compound & symmetry & case & method & remark & result & lab value \\
\hline
B7 In1 N8 & Pmm2 & - & TPSS & - & theoretical band gap Eg 0.00 eV & - \\
Li1 Pt1 & Pm-3m & - & PBE & - & DOS near EF (about ±0.2 eV) 0.350 states/eV per atom; mean Fermi velocity ⟨vF⟩ 10.22 10⁵ m/s; polycrystalline shear modulus in the Voigt-Reuss-Hill approximation 47.25 GPa; VRH-averaged elastic modulus E 124.0 GPa; C11 146.9 GPa; C12 92.12 GPa & - \\
O5 Ti1 W1 & Pm & +2% biaxial strain in the (001) plane & r2SCANh & - & theoretical band gap Eg 2.36 eV & - \\
Er1 Nb1 O4 & I-4m2 & - & PBEsol & - & formation energy per atom -3.02 eV atom⁻¹ & - \\
rutile SnO2 & - & - & revTPSS & - & atomic volume 12.3 Å³ per atom & volume 11.91 Å³/atom (diffraction) \\
Zn2Cr3SbO8 & C2/m & - & PBE+U & - & atomic volume 11.9 Å³ per atom & - \\
Hf3 Pt1 & P6_3/mmc & - & PBEsol & - & atomic volume 19.1 Å³ per atom & - \\
Cr2 Mn1 P3 & P-3m1 & - & SevenNet-0 (machine-learned potential) & doubtful: it relaxed to a cell whose proportions differ from the given one's by over 8% & bulk modulus K 162 GPa & - \\